First-principles data

| Formula | Space group | Functional | Result | measured |
|---|---|---|---|---|
| ε-Fe<sub>3</sub>N | - | DFT-r2SCAN | net magnetization 1.80 μ_B/atom | net moment = 1.5 μB/atom |
| TmBi<sub>2</sub>S<sub>4</sub>Br | P4/mmm, No. 123 | DFT-r2SCAN | formation energy per atom -0.94 eV atom⁻¹ | - |
| BaGa<sub>2</sub>Se<sub>2</sub>Te<sub>2</sub> | Cccm, No. 66 | DFT (LDA) | formation energy per atom -0.90 eV atom⁻¹ | - |
| Y2Cu6B | Fm-3m | SevenNet-l3i5 (machine-learned potential) | frequency of the lowest Γ-point optical mode (negative values denote imaginary frequencies) -46.47 cm-1 | - |